Simulation summary

1. CdZn3S3Te [P3m1]: Stillinger-Weber (force field) average volume per atom 23.3 Å3/atom
2. linzhiite (iron disilicide), uniaxial [001] strain of +1%: vdW-DF3-opt1 average volume per atom 12.4 Å3/atom; vs observed: unstrained FeSi2 (P4/mmm): volume = 12.47 Å³/atom (diffraction)
3. Ag2SiS3 [Cc]: DFT-PBEsol average volume per atom 20.4 Å3/atom
4. BaInGeH [P3m1]: SCAN average volume per atom 23.8 Å3/atom
5. L12 PtNi3 [Pm-3m], +1% biaxial strain in the (110) plane: MEAM (force field) average volume per atom 12.1 Å3/atom
6. Cd2AlNO2 [Cmc2_1]: DFT-r2SCAN average volume per atom 13.8 Å3/atom
7. hafnium triselenide (HfSe3) [P2_1/m]: DFT (LDA) average volume per atom 22.2 Å3/atom
8. zirconium orthogermanate (ZrGeO4) [I4_1/a], -0.75% biaxial strain parallel to (001): PET-MAD-S 1.6 (machine-learned potential) average volume per atom 10.4 Å3/atom; vs observed: unstrained ZrGeO4 (I41/a): volume = 10.41 Å³/atom (diffraction)
9. Lu2S2Se [Immm]: optB88-vdW average volume per atom 25.6 Å3/atom
10. Ti3MoAl2 [P-3m1]: PET-MAD-S 1.6 (machine-learned potential) average volume per atom 15.9 Å3/atom
11. Ta4W2Mo3 [P-3m1]: r2SCAN+SOC average volume per atom 16.6 Å3/atom
12. ordered CdSe0.25Te0.75 [I-42m]: r2SCAN+D3(BJ)-ATM average volume per atom 33.1 Å3/atom
13. VMoSi3Ge [Cm]: r2SCAN+SOC average volume per atom 13.4 Å3/atom
14. rock salt zinc(II) oxide: rVV10 average volume per atom 10.3 Å3/atom; vs observed: ZnO (P63mc): volume = 11.80 Å³/atom (diffraction)
15. Zr2CuPdAl2 [C2/m]: EAM (force field) average volume per atom 17.4 Å3/atom
16. Mg3PtGa3Ge2 [P-62m]: DFT (LDA) average volume per atom 16.9 Å3/atom
17. HfMoN2 [Pmma]: PET-OMAD-S (machine-learned potential) average volume per atom 10.6 Å3/atom
18. Ag4ICl3 [Pm-3m]: DFT (LDA) average volume per atom 21.1 Å3/atom
19. VAuAl [P6_3/mmc]: DFT-PBEsol (remark: not the ground state) average volume per atom 15.1 Å3/atom
20. ditungsten trioxide (W2O3) [P6_3/mmc]: r2SCAN+D3(BJ) average volume per atom 11.3 Å3/atom
21. AgSb2Sn [P4mm]: r2SCAN-L average volume per atom 25.0 Å3/atom
22. ordered YTe0.5S0.5 [R-3m]: optB88-vdW average volume per atom 25.0 Å3/atom
23. RuRh2Pt [P4/mmm]: SCAN average volume per atom 13.8 Å3/atom
24. Ge3N2O3 [Cmcm]: DFT-PBEsol average volume per atom 10.7 Å3/atom
25. HgZn5S3Te3 [P3m1]: PET-OMAD-S (machine-learned potential) average volume per atom 24.4 Å3/atom
26. RbSnInBr4Cl2 [C2], -0.8% biaxial strain parallel to (001): DFT (LDA) average volume per atom 34.0 Å3/atom
27. Mg2Sc2Ni [I4/mmm], -1% biaxial strain parallel to (001): DFT (LDA) average volume per atom 18.8 Å3/atom
28. HfZr2 [P6/mmm], -1% biaxial strain parallel to (0001): rev-vdW-DF2 average volume per atom 22.1 Å3/atom
29. Sr3ZrAl2O9 [P-3m1]: DFT (LDA) average volume per atom 11.5 Å3/atom
30. Y2CuAl3 [P3m1]: DFT-PBEsol average volume per atom 20.0 Å3/atom
31. CuF3 [R-3c]: DFT-r2SCAN average volume per atom 11.8 Å3/atom
32. Na2HfBr2I4 [C2/m]: PET-OMat-S (machine-learned potential) average volume per atom 41.8 Å3/atom